First-principles data

CuKO6Ru2 (C2/m); r2SCAN+rVV10; ρ_calc: 4.62 g/cm³; atomisation energy per atom: 4.73 eV per atom; DOS(EF): 0.37 per eV per atom
cobalt chloride (P42/mnm); GGA-PBE; ρ_calc: 3.60 g/cm³; energy above the lowest-energy combination of other phases: 49 meV atom⁻¹; atomisation energy per atom: 3.19 eV per atom [experiment: CoCl2 (R-3m): cohesive energy 3.47 eV per atom; CoCl2 (hexagonal, R-3m): density 3.36 g/cm³ (298 K)]
Be3Ru5 (I4/mcm); DFT-LDA; mean atomic volume: 11.0 A^3/atom
TlBaBr3 (Pnma); r2SCAN+rVV10; mean atomic volume: 35.6 A^3/atom
Ba3Fe2O8 (C2/m); r2SCAN+U; mean atomic volume: 15.6 A^3/atom
CeGe2Ru2 (I4/mmm); r2SCAN meta-GGA; maximum local magnetic moment: 0.90 Bohr magnetons; μ_0M_s: 0.12 T; unsigned degree of spin polarisation at EF: 32 % [experiment: ordered moment 1.98 μB (for Ce, at 1.5 K, by neutron diffraction, on a polycrystal), saturation moment per atom 0.38 μB (ThCr2Si2 type, spontaneous moment, approximate)]
copper(II) sulfide (R-3m); PET-MAD, harmonic, on a structure that the potential relaxed and DFT didn't; minimum optical mode frequency at Γ from a machine-learning force field (MLFF, imaginary modes negative): 18 cm^-1; highest zone-centre mode wavenumber from an ML force field neglecting LO/TO splitting: 485 cm^-1; lowest vibrational wavenumber among modes that double the unit cell (machine-learned force field, negative when imaginary): 9 cm^-1; most negative phonon frequency (MLIP, 0 if no imaginary modes): 0 cm^-1; maximum phonon frequency (machine-learning potential): 485 cm^-1; average phonon frequency from a machine-learning interatomic potential: 197 cm^-1 [experiment: CuS (P63/mmc): highest zone-centre phonon 475 cm⁻¹ (film, Raman spectroscopy)]
CsAg (F-43m); GGA-PBE; calculated energy band gap: 1.83 eV
ZrAl2 (Fd-3m); the RPA on formation and cohesion (on PBEsol's orbitals) (remark: from hcp Zr); formation energy E_f at the RPA level: -0.56 eV per atom [experiment: ZrAl2 (P63/mmc): formation enthalpy -169 kJ/mol (give or take 0.023, at 298 K, by solution calorimetry)]
NbSn2 (Fddd); GGA-PBE; G-modulus: 48 GPa; Young modulus: 123 GPa
AgAs2LiMn2 (P4/nmm); HSE06 hybrid DFT; maximum local magnetic moment: 4.27 Bohr magnetons; μ_0M_s: 0.00 T; energy by which FM order is favored over the best competing order: -304 meV per magnetic atom
CoLiSnZr (F-43m); GGA-PBE; mean atomic volume: 15.6 A^3/atom
Li5Ca3MnN6 (Pnma); r2SCAN meta-GGA; calculated energy band gap: 0.49 eV
Y2BiAs (Fd-3m); r2SCAN meta-GGA; mean atomic volume: 27.9 A^3/atom
FeScAs2O8 (P2/m); r2SCAN+U; maximum local magnetic moment: 3.98 Bohr magnetons; μ_0M_s: 0.00 T; energy by which FM order is favored over the best competing order: -9.1 meV per magnetic atom
BaLa2W2O3N4 (I4/mmm); r2SCAN+rVV10; formation enthalpy: -2.04 eV per atom
As2Ru2Sr (I4/mmm); GGA-PBE (remark: metallic, and in good metals electrons carry most of the heat); electronic thermal conductivity at 300 K from the Wiedemann–Franz law (PBEsol): 20.00 W/m-K; Debye velocity vD: 2.52 km s⁻¹; fastest elastic wave speed in any crystal direction: 5.40 km s⁻¹; min. single-crystal sound speed (all directions): 1.95 km s⁻¹; acoustic impedance Z (polycrystal): 30.9 MRayl; amorphous limit of the lattice thermal conductivity at 300 K from the Cahill model: 0.64 W/m-K
B3CoZr2 (Cmmm); the learned potential PET-OMATPES, at its own relaxed structure and not DFT's; volume V after geometry optimisation with a machine-learned force field: 11.88 A^3/atom; MLIP formation energy (MLIP-relaxed structures): -0.675 eV per atom; formation energy with respect to competing phases, with relaxations and energies from the same ML interatomic potential: 197 meV atom⁻¹
Cl6CoK2 (Fm-3m); r2SCAN+U+rVV10; magnetic moment per atom: 0.00 μB/atom
H2MnNiO4 (C2/m); r2SCAN+rVV10; mean atomic volume: 8.5 A^3/atom
Cs2SnI2Cl2 (I4/mmm); r2SCAN meta-GGA; ρ_calc: 3.90 g/cm³; energy above the lowest-energy combination of other phases: -14 meV atom⁻¹
chromium(II) sulfide (R3m); r2SCAN meta-GGA; ρ_calc: 4.13 g/cm³; atomisation energy per atom: 4.06 eV per atom; DOS(EF): 0.279 per eV per atom [experiment: CrS (monoclinic, C2/c): density 4.09 g/cm³ (theoretical density); CrS (phase not stated): cohesive energy 824 kJ/mol (heats of formation)]
K2Be3S4 (Ibam), no spin; GGA-PBE; formation enthalpy: -1.14 eV per atom
Bi2Ga2Na (P63/mmc); r2SCAN meta-GGA; ρ_calc: 6.39 g/cm³; energy above the lowest-energy combination of other phases: 45 meV atom⁻¹; atomisation energy per atom: 2.39 eV per atom; DOS(EF): 0.38 per eV per atom